Calculations on Ga2 In1 N3 (P-3m1, no. 164) with GGA-PBEsol yield an average volume per atom of 10.4 Å³ per atom.
With GGA-PBEsol, we obtain for BaSrW2O8 (I-4) (+1.5% biaxial strain in the (001) plane) an average volume per atom of 15.7 Å³ per atom.
With MACE-MPA-0 (machine-learned potential), we obtain for Mo1 Si8 Ti4 W3 (Pm, no. 6) (remark: doubtful: it relaxed to a cell whose proportions differ from the given one's by over 8%) an average volume per atom of 14.3 Å³ per atom.
With GGA-PBE, we obtain for In1 N6 Sc3 Y2 (Cm, no. 8) (-3.6% (001) biaxial strain) an average volume per atom of 12.2 Å³ per atom.
Calculations on Zr2NbC (P63/mmc) with PET-OMat-S (machine-learned potential) yield an average volume per atom of 17.4 Å³ per atom.
Calculations on Ga1 In1 P1 Sb1 (Pmm2, no. 25) with MACE-MPA-0 (machine-learned potential) yield an average volume per atom of 28.0 Å³ per atom.
With GGA-PBEsol, we obtain for spinel Co2TiO4 (Fd-3m, no. 227) (under 10 GPa pressure) an average volume per atom of 9.8 Å³ per atom.
In the lab, Co3O4 (Fd-3m) shows a volume of 9.43 Å³/atom (301 K, diffraction). With GGA-PBE, we obtain for cubic Co3O4 (remark: not the ground state) an average volume per atom of 9.5 Å³ per atom.